Computed values

According to GFN1-xTB (tight binding), C₅Si₄Ti [R3m] has a volume of 11.3 Å³/atom.
At the DFT (PBE) level, La₄O₄S₃Te [Cm] (+1% (100) biaxial strain) shows a volume of 21.0 Å³/atom.
According to DFT-LDA, a sheet of Mo2SSe3 (+3.2% uniaxial strain along a shortest lattice vector, other dimensions held) has a calculated band gap of 1.48 eV.
According to DFT (PBEsol), CuPt-ordered InGaSb2 [R3m] (+2% biaxial strain in the (0001) plane, other dimensions held) (remark: without LO-TO splitting) has a highest zone-center phonon frequency of 197 cm-1.
At the DFT (PBEsol) level, Co₇NiSi₈ [R3] (-0.75% (0001) biaxial strain) shows a volume of 10.5 Å³/atom.
At the DFT (PBEsol) level, NaLiCu2Se2 [P4mm] (+3% uniaxial strain along [001], other dimensions held) shows a lowest optical phonon at the zone centre (negative if imaginary) of 63.66 cm⁻¹.
According to PW91, Be₂PtRu [P4/mmm] has a lowest optical phonon at the zone centre (negative if imaginary) of 106.6 cm⁻¹.
According to MACE-MPA-0 (machine-learned potential), natrite (sodium carbonate) (-1.2% (001) biaxial strain) has an energy relative to the unstrained cell of 1.213 meV/atom and a mean in-plane stress, positive in tension of -1.345 GPa.
Measurements on NbC (Fm-3m) find a C44 of 150 GPa (rock salt, single crystal), a Poisson's ratio of 0.22 (298 K) and a Debye temperature of 742 K (from elastic constants, per gram-atom basis, average or preferred value). According to DFT (PBE), rock-salt niobium carbide [Fm3̄m] has an elastic constant C44 of 177.0 GPa, a Poisson's ratio (Hill average) of 0.217, a longitudinal speed of sound in a polycrystal of 8.699 km/s, a transverse speed of sound in a polycrystal of 5.232 km/s and an elastic Debye temperature of 769.7 K.
According to WC, NbP₂Ta [R3̄m] has a density of states within about 0.2 eV of the Fermi level of 0.737 states/eV per atom and a mean Fermi velocity of 6.134 10⁵ m/s.
At the DFT-LDA level, NiBNP [P-6m2] (+2.4% biaxial strain in the (0001) plane) shows a density of states within about 0.2 eV of the Fermi level of 0.574 states/eV per atom, an energy relative to the unstrained cell of 26.14 meV/atom and a mean in-plane stress, positive in tension of 13.30 GPa.
At the DFT (PBE) level, C₃Si₅ [P4̄3m] shows a lattice constant a of 4.671 Å, a density of 2.875 g/cm³, a mean distance to the nearest neighbour of 2.000 Å, a shortest distance from C to its first shell of neighbours of 1.973 Å and a longest distance from C to its first shell of neighbours of 1.973 Å.
According to PET-OMat-S (machine-learned potential), AlAsGaP [P3m1] (+0.5% (0001) biaxial strain) has an energy relative to the unstrained cell of 0.574 meV/atom and a mean in-plane stress, positive in tension of 0.821 GPa.
At the DFT (PBE) level, N₅Nb₃Zr₂ [R3̄m] shows a density of 7.809 g/cm³, a mean distance to the nearest neighbour of 2.236 Å, a lattice constant a of 3.180 Å, a lattice constant c of 38.69 Å and a mean distance from the Zr site to its 6 nearest neighbours of 2.266 Å.
According to DFT (PBE), Al₂N₆Sc₃Y [Cm] (-1.5% [001] uniaxial strain) has a volume of 11.4 Å³/atom.
In the lab, FeCl2 (R-3m) shows a saturation moment per atom of 1.467 μB (single crystal, in a saturating field, 4.2 K, saturation magnetisation above the metamagnetic transition). At the rev-vdW-DF2 level, ferrous chloride [Fm3̄m] (remark: not the ground state) shows a net magnetic moment of 1.33 μB/atom.
According to DFT (PBE), GaAlSb2 [F-43m] has a formation energy of -0.18 eV/atom.
According to DFT (PBE), Ti2NbW3Al10 [P4mm] has a density of states within about 0.4 eV of the Fermi level of 0.494 states/eV per atom.
According to DFT (PBE), AsCd₂Cl [P3m1] has a volume of 30.9 Å³/atom.
Experimentally, HgPt (P4/mmm) has a volume of 16.88 Å³/atom (diffraction). At the r2SCAN meta-GGA level, L10 HgPt shows a volume of 17.8 Å³/atom.
At the DFT (PBEsol) level, CdMgSe₄Zn₂ [Amm2] shows a hole mass (harmonic mean over directions) of 0.322 m_e.
When GaP (F-43m) at ambient pressure is measured, the band gap is 2.24 eV (300 K). At the GW (G₀W₀@PBE) level, gallium phosphide (P = 4 GPa) shows a calculated band gap of 2.16 eV.
According to MACE-MPA-0 (machine-learned potential), Ni₇PtSi₈ [Cm] (-3% [010] uniaxial strain) has an energy relative to the unstrained cell of 2.183 meV/atom and a uniaxial stress, positive in tension of -1.851 GPa.
According to DFT-LDA, tetragonal cesium superoxide (P = 6 GPa) has a calculated band gap of 0.00 eV.